Task: estimate the r²SCAN result for Hf$_3$SnC$_2$ (space group P6$_3$/mmc, hexagonal).
Answer: volumetric mass density 11.99 g/cm3, mean NN distance 2.395 Å, unit-cell parameter a 3.319 Å, c-axis lattice parameter 19.69 Å and avg. NN distance at the Sn site (12 neighbors) 3.196 Å
In experiments on Hf3SnC2 (P63/mmc), the density is 12.3 g/cm³ (theoretical density from lattice parameters) and a = 3.316, c = 19.611 Å (polycrystal).

Q: What does GFN1-xTB (tight binding) give for HfSi$_5$N$_8$ (space group I-4, tetragonal)?
A: The volume is 11.0 Å3/atom.

Q: What does GGA-PBEsol give for Hf$_3$Ti$_3$CoSb$_2$ (space group P-62m, hexagonal)?
A: The volume is 18.5 Å3/atom.

Q: What does PET-OMAD-S (machine-learned potential) give for CsCl-type RuGa ((001) plane strained biaxially by +0.75%)?
A: The strain energy is 1.331 meV/atom and the mean biaxial stress (tension positive) is 2.093 GPa.

Task: estimate the r²SCAN result for DyCuOSe (space group P4/nmm, tetragonal).
Answer: maximum spin magnetic moment on a single atom 4.797 μ_B

Task: estimate the PET-OMAD-S (machine-learned potential) result for CdGa$_4$P$_4$Se (space group R3m, rhombohedral).
Answer: frequency of the lowest Γ-point optical mode (negative values denote imaginary frequencies) 37.01 cm-1

Task: estimate the r2SCAN+D4 result for Li$_4$CdN$_2$ (space group C2/m, monoclinic) ((0001) plane strained biaxially by -2.4%).
Answer: strong-absorption onset (α = 10 μm⁻¹) 2.220 eV, 589 nm reflectivity 29.10 %, 589 nm refractive index 3.317, 193 nm refractive index 1.391 and optical extinction coefficient at a wavelength of 193 nm 1.191

Task: estimate the GGA-PBEsol result for CuPt$_2$NiAl$_4$ (space group Cmmm, orthorhombic).
Answer: formation energy -0.70 eV/atom

Q: What does r²SCAN give for TiZr$_5$N$_5$ (space group C2/m, monoclinic)?
A: The volumetric mass density is 6.808 g/cm3, the mean NN distance is 2.215 Å, the unit-cell parameter a is 10.12 Å, the cell parameter along the b axis is 4.569 Å, the c-axis lattice parameter is 6.400 Å and the β (conventional cell) is 108.8 degrees.

Task: estimate the GGA-PBEsol result for Zn$_3$V$_2$O$_8$ (space group R-3m, rhombohedral) ((0001) plane strained biaxially by +1%).
Answer: strain energy 1.063 meV/atom and mean biaxial stress (tension positive) 2.001 GPa

Task: estimate the GGA-PBEsol result for Zr$_4$HfSiN$_2$ (space group P-6m2, hexagonal).
Answer: volume 16.2 Å3/atom

Q: What does r2SCAN+D3(BJ) give for C16H20S2 (space group P-1) (at 2 GPa)?
A: The frequency of the lowest Γ-point optical mode (negative values denote imaginary frequencies) is 62.70 cm-1.

Q: What does HSE06+D3 give for Kr (space group Im-3m, cubic)?
A: The calculated energy gap is 8.64 eV.
In the lab, Kr (solid) shows a band gap of 11.6 eV (between occupied and unoccupied single-particle bands).

Q: What does SG4 give for Au$_5$Al$_3$ (space group Cmmm, orthorhombic)?
A: The volume is 16.1 Å3/atom.

Task: estimate the r²SCAN result for AgCr$_4$MnSe$_8$ (space group F-43m, cubic).
Answer: formation energy -0.78 eV/atom

Q: What does optPBE-vdW give for BaCa$_2$Cu$_2$Al$_2$ (space group R-3m, rhombohedral)?
A: The DOS within ~0.2 eV of E$_F$ is 0.771 states/eV per atom.

Q: What does r²SCAN give for Zr$_3$Ir$_2$PdGaAl$_2$ (space group Amm2, orthorhombic)?
A: The volumetric mass density is 9.449 g/cm3, the mean NN distance is 2.664 Å, the unit-cell parameter a is 3.439 Å, the cell parameter along the b axis is 12.48 Å, the c-axis lattice parameter is 7.276 Å and the avg. NN distance at the Zr site (13 neighbors) is 3.021 Å.

Task: estimate the GFN1-xTB (tight binding) result for hexagonal diamond Sn (space group P63/mmc).
Answer: second-order elastic constant C$_{44}$ 17.71 GPa, Poisson's ratio (Voigt–Reuss–Hill average) 0.340, empirical-model Hv 3.118 GPa, longitudinal sound velocity v$_l$ (polycrystalline) 3.865 km s⁻¹, transverse sound velocity v$_t$ of the polycrystalline aggregate 1.902 km s⁻¹ and θ$_D$^el 195.2 K
In the lab, Sn (I41/amd) shows a Poisson's ratio of 0.36, a longitudinal speed of sound of 3380 m/s (293 K) and a transverse speed of sound of 1.67 km/s (polycrystal, 295 K). In the lab, Sn (body-centred tetragonal, I41/amd) shows a Knoop hardness of 7 kgf/mm². In the lab, Sn (phase not stated) shows a Debye temperature of 200 K (metallic tin).

Task: estimate the PET-OMat-S (machine-learned potential) result for ordered Zn$_{0.75}$Hg$_{0.25}$S (space group Pmm2, orthorhombic).
Answer: formation energy -0.63 eV/atom

Q: What does HSE give for InBi (space group P4/mmm, tetragonal) (external pressure of 2 GPa) (remark: doubtful)?
A: The average Fermi velocity is 10.21 10⁵ m/s.

Task: estimate the GGA-PBEsol result for hexagonal Al$_4$SiC$_4$.
Answer: volume 11.3 Å3/atom
When it is measured, the volume is 11.20 Å³/atom (298 K, diffraction).

Task: estimate the HSE result for IrAsTe (space group Pca2$_1$, orthorhombic).
Answer: calculated smallest direct gap 1.952 eV and median optical transition energy E$_{med}$ 4.600 eV

Q: What does N12-SX give for alpha-MoB2 (space group P6/mmm)?
A: The DOS within ~0.2 eV of E$_F$ is 0.395 states/eV per atom and the average Fermi velocity is 8.075 10⁵ m/s.

Q: What does PET-OMat-S (machine-learned potential) give for MnIrNiAl (space group Pmmm)?
A: The incompressibility is 184 GPa.

Task: estimate the HSE result for CsBe$_4$As$_3$ (space group P4/mmm, tetragonal) (lattice parameters set to CsBe$_4$P$_3$ values).
Answer: calculated smallest direct gap 1.256 eV

Task: estimate the MACE-MPA-0 (machine-learned potential) result for Mo$_4$Co$_3$Ir$_3$ (space group P3m1, trigonal).
Answer: frequency of the lowest Γ-point optical mode (negative values denote imaginary frequencies) -38.68 cm-1

Q: What does BEEF-vdW give for WMo$_2$TiSe$_8$ (space group P3m1, trigonal)?
A: The volume is 22.8 Å3/atom.

Q: What does OFR2 give for BaPdSn$_2$ (space group Cmcm, orthorhombic)?
A: The volume is 27.3 Å3/atom.

Q: What does LDA give for inverse Heusler Mn2CoGe (space group F-43m) (+3.6% uniaxial strain along [110])?
A: The DOS within ~0.2 eV of E$_F$ is 0.833 states/eV per atom, the average Fermi velocity is 1.266 10⁵ m/s, the spin polarization ratio near the Fermi energy is 88.31 % and the maximum spin magnetic moment on a single atom is 2.471 μ_B.

Task: estimate the r²SCAN result for Mg2TiAl (space group P4/mmm).
Answer: DOS within ~0.2 eV of E$_F$ 0.542 states/eV per atom, average Fermi velocity 3.998 10⁵ m/s, G$_{VRH}$ 48.66 GPa, polycrystalline Young's modulus (Hill) 119.9 GPa, second-order elastic constant C$_{11}$ 107.6 GPa and second-order elastic constant C$_{12}$ 73.69 GPa

Task: estimate the rMS-RPBEl result for Zr$_3$S$_5$Se (space group R3, rhombohedral) (remark: doubtful: it includes the strain energy of another functional's geometry).
Answer: formation energy -1.47 eV/atom

Q: What does HSE give for BaTl$_2$Se$_2$O$_8$ (space group R-3m, rhombohedral)?
A: The volume is 17.8 Å3/atom.